In experiments on BiNbO4 (P-1), the optical gap is 3.36 eV (at an unstated temperature, by diffuse reflectance, on a polycrystal). HSE06 gives bismuth niobate [#36] a computed smallest direct gap of 3.991 eV.
In experiments on unstrained O4SnW (β (cubic), P213), the band gap is 2.7 eV (direct, approximate). PBE0 gives orthorhombic O₄SnW (+3.6% shear strain between [010] and [001]) a computed smallest direct gap of 2.909 eV.
r2SCAN+SOC predicts that K2PdF6 [Fm-3m] has a computed smallest direct gap of 2.723 eV.
PBEsol gives O₆Sb₂Te [#68] a computed smallest direct gap of 1.040 eV.
PBEsol predicts that AlGaLi₂Se₄ [#82] has a computed smallest direct gap of 2.499 eV.
PBEsol gives hexalithium uranate [#166] (+2% biaxial strain in the (0001) plane) a computed smallest direct gap of 2.190 eV.
evGW0@r2SCAN predicts that CaMgRb₂Sb₂ [#115] (-1% uniaxial strain along [001]) has a computed smallest direct gap of 2.293 eV.
In experiments on Kr (solid, Fm-3m), the band gap is 11.6 eV (single crystal). OFR2 gives krypton [#194] a computed smallest direct gap of 7.404 eV.